First-principles data

compound & symmetry & case & observed & functional & mean atomic volume [Å3/atom] \\
\hline
Sc$_3$Co$_{13}$B$_2$ & No. 191 & - & - & DFT-PBE & 12 \\
ilmenite-type MnSnO3 & R-3 & -3% biaxial strain in the (0001) plane & unstrained MnSnO3 (R-3): volume 12.02 Å³/atom (diffraction) & PET-OMat-S (machine-learned potential) & 12 \\
Cd$_3$Se$_2$Te & No. 186 & - & - & bond-order (force field) & 30 \\
ordered MoSe$_{0.5}$Te$_{1.5}$ & No. 156 & - & - & optB88-vdW & 25 \\
SnGeO4 & Cmmm & - & - & DFT-PBEsol & 11 \\
WAg & No. 65 & - & - & EAM (force field) & 17 \\
InGaSe2 & R3m & +4.5% uniaxial strain along [1-100] & - & PBEsol+D3(BJ) & 25 \\
TlAsS$_2$ & No. 166 & - & TlAsS2 (P21/c): volume 25.61 Å³/atom (diffraction) & PET-OMat-S (machine-learned potential) & 23 \\
FeCoB$_2$ & No. 119 & - & - & PET-OMat-S (machine-learned potential) & 8 \\
baddeleyite (ZrO$_2$) & - & -1.5% biaxial strain in the (001) plane & unstrained ZrO2 (P21/c): volume 11.74 Å³/atom (diffraction) & rigid-ion Morse (force field) & 12 \\
HfGeO$_4$ & No. 119 & - & HfGeO4 (I41/a): volume 10.34 Å³/atom (diffraction) & DFT-PBE & 13 \\
ordered PdNiSi$_{0.5}$Ge$_{1.5}$ & No. 6 & +2% biaxial strain in the (001) plane & - & DFT-PBEsol & 14 \\
CsKPtF6 & F-43m & - & - & DFT-PBE & 20 \\
ordered PbS$_{0.5}$Te$_{0.5}$ & No. 123 & - & - & DFT-PBE & 31 \\
V2Cu2Al3Ge5 & Cmcm & - & - & DFT-PBE & 16 \\
rock-salt GeS & - & at 5 GPa & GeS (Pnma) at ambient pressure: volume 20.48 Å³/atom (diffraction) & DFT-PBEsol & 18 \\
ordered In$_{0.6}$Ga$_{0.2}$Al$_{0.2}$P & No. 160 & - & - & DFT-PBEsol & 23 \\
ScPb$_2$BiO$_6$ & No. 44 & - & - & DFT-PBE & 15 \\
ScN & No. 187 & - & ScN (Fm-3m): volume 10.94 Å³/atom (diffraction) & DFT-PBEsol & 11 \\
cubic perovskite AlBiO$_3$ & - & - & - & DFT-r2SCAN & 11 \\
HfTiB2 & Pmc21 & +2% uniaxial strain along [100] & - & DFT-PBEsol & 12 \\
Li$_6$SbPTe$_8$ & No. 38 & - & - & PET-OMat-S (machine-learned potential) & 28 \\
La$_3$Pd$_5$Ni$_2$As$_4$ & No. 12 & - & - & DFT-PBE & 19 \\
ordered CuIn$_{0.5}$Ga$_{0.5}$Se$_2$ & No. 82 & - & - & MACE-MPA-0 (machine-learned potential) & 24 \\
ordered Ga$_{0.5}$In$_{1.5}$O$_3$ & No. 6 & +3% uniaxial strain along [100] & - & DFT-PBEsol & 13 \\
ordered CuIn$_{0.5}$Ga$_{0.5}$O$_2$ & No. 58 & -1% biaxial strain in the (100) plane & - & DFT-PBE & 13 \\
Ag$_2$PdSn & No. 6 & -1.5% biaxial strain in the (100) plane & - & DFT-PBEsol & 17 \\
ordered Hf$_{0.5}$Zr$_{0.5}$N & No. 187 & - & - & DFT-PBE & 12 \\
Ho$_2$MnCo$_2$Al & No. 38 & - & - & DFT-PBE & 17 \\
MgGeSi$_2$N$_4$ & No. 82 & - & - & PET-OMat-S (machine-learned potential) & 12 \\
NbW & No. 65 & +1.5% uniaxial strain along [010] & - & optB88-vdW & 17 \\
In$_3$AsSb$_2$ & No. 44 & +0.75% uniaxial strain along [100] & - & DFT-PBEsol & 32 \\